Calculated properties

LaPd2Ag3 [P6/mmm, #191] was studied in BLYP, where its energy of formation equals -0.45 eV/atom.
Ag2GeS3 [Cmc21, #36] was studied in DFT (PBEsol), where its energy of formation equals -0.24 eV/atom. As measured, it has a formation enthalpy of -198 kJ/mol, or -0.342 eV/atom (298 K, EMF).
Within RPA@PBEsol, Heusler Co2MnGa [Fm-3m, #225] (remark: doubtful: it includes the strain energy of another functional's geometry) is found to have an energy of formation of -0.22 eV/atom. In experiments on Co2MnGa (Fm-3m), the formation enthalpy is -0.312 eV/atom (powder, 298 K, high-temperature direct synthesis calorimetry).
Within DFT (LDA), K2TlInBr4 [P2/m, #10] (remark: doubtful: it includes the strain energy of another functional's geometry) is found to have an energy of formation of -1.39 eV/atom.